crystal & space group & case & functional & remark & result & observed \\
\hline
In$_{2}$GaAlSe$_{4}$ & C2, #5 & - & r2SCAN meta-GGA & without LO-TO splitting & top zone-centre optical mode 362 1/cm & - \\
SrZn$_{2}$Ag$_{3}$ & P6/mmm, #191 & - & MACE-MPA-0 (machine-learned potential) & - & arithmetic mean of the Voigt and Reuss shear moduli 23.53 GPa; Hill Young's modulus E$_{H}$ 61.21 GPa; C11 77.53 GPa; C12 31.34 GPa; C13 39.39 GPa; C33 89.07 GPa & - \\
TaNbWCu & P4mm, #99 & - & DFT (PBEsol) & - & electronic DOS in a window of about ±0.2 eV centered on the Fermi energy 0.872 states/eV per atom; mean Fermi speed 3.202 10⁵ m/s; arithmetic mean of the Voigt and Reuss shear moduli 70.36 GPa; Hill Young's modulus E$_{H}$ 190.5 GPa; C11 319.1 GPa; C12 196.8 GPa & - \\
La$_{2}$InFeO$_{6}$ & R-3, #148 & - & MS-PBEl & not the ground state & magnetic moment per atom 0.3 Bohr magnetons per atom & - \\
ScNbSn & P4/nmm, #129 & - & DFT (PBEsol) & - & V/N 21 Å3/atom & - \\
vacancy-ordered double perovskite Cs$_{2}$RuBr$_{6}$ & - & - & PBEsol+SOC & - & largest atomic spin magnetic moment 1.366 Bohr magnetons; maximum absolute site-resolved orbital moment m$_{orb}$ 0.296 Bohr magnetons & - \\
BaNi3 & R-3m & +2% uniaxial strain along [0001], other dimensions held & r2SCAN meta-GGA & - & frequency of the lowest Γ-point optical mode (negative values denote imaginary frequencies) 44.20 1/cm & - \\
CuPbAsO$_{4}$ & P-1, #2 & -0.75% biaxial strain in the (001) plane & DD-r2SCANH & - & computed direct gap E$_{g}$,dir 4.223 eV & - \\
BaRhO6I & P312 & - & HISS+SOC & - & computed direct gap E$_{g}$,dir 4.452 eV & - \\
AuPS2 & Pm & +2% biaxial strain in the (100) plane, other dimensions held & r2SCAN+D4 & - & E(ε) − E(0) 7.292 meV atom⁻¹; ⟨σ$_{∥}$⟩ (tension positive) 2.518 GPa & - \\
Hf3NbN3 & R3m & - & SevenNet-0 (machine-learned potential) & - & V/N 13 Å3/atom & - \\
Ti$_{2}$NbIr & Ama2, #40 & - & DFT (PBEsol) & - & frequency of the lowest Γ-point optical mode (negative values denote imaginary frequencies) 121.6 1/cm; electron-phonon coupling constant λ 0.653; 300 K electron mean free path 2.339 nm & - \\
MgZnSeS & I41md & - & DFT (PBEsol) & without LO-TO splitting & top zone-centre optical mode 280 1/cm & - \\
Mn2AlB2 MAB phase & Cmmm & - & DFT (PBEsol) & - & frequency of the lowest Γ-point optical mode (negative values denote imaginary frequencies) 220.9 1/cm & - \\
CuPt-ordered In2PAs & R3m & - & HISS & - & computed energy gap 1.3 eV & - \\
MgHgBeS3 & Imm2 & - & DFT (PBEsol) & - & conduction-band effective mass 0.20 m_e & - \\
Pb3MgSnTe5 & R3m & - & r2SCAN meta-GGA & - & Debye temperature from elastic constants 191.3 K & - \\
chalcopyrite zinc tin arsenide & - & - & DFT-LDA & - & V/N 24 Å3/atom & volume 25.04 Å³/atom (diffraction) \\
Al5P4As & I-4 & at 0.5 GPa & RS-DDH & - & computed direct gap E$_{g}$,dir 2.624 eV & - \\
Al3NAs2 & I-4m2 & - & HSE06 hybrid DFT & - & computed direct gap E$_{g}$,dir 0.993 eV & - \\
LiBiH$_{6}$ & P312, #149 & - & r2SCAN meta-GGA & - & density ρ 4.285 g cm⁻³; mean nearest-neighbor separation 1.905 Å; lattice parameter a 4.702 Å; c lattice constant 4.491 Å; mean distance d$_{avg}$ of the 2 nearest atoms from the H site 1.927 Å & - \\
L12-ordered CoPt$_{3}$ & - & +3% biaxial strain in the (001) plane, other dimensions held & DFT (PBEsol) & - & frequency of the lowest Γ-point optical mode (negative values denote imaginary frequencies) 96.39 1/cm & - \\
YCoH6 & R-3m & - & DFT (PBEsol) & without LO-TO splitting & top zone-centre optical mode 2003 1/cm & - \\
CoPt$_{4}$Ni & P4/mmm, #123 & - & r2SCAN meta-GGA & - & v$_{t}$ (polycrystal) 2.378 km s⁻¹; Debye temperature from elastic constants 329.4 K & - \\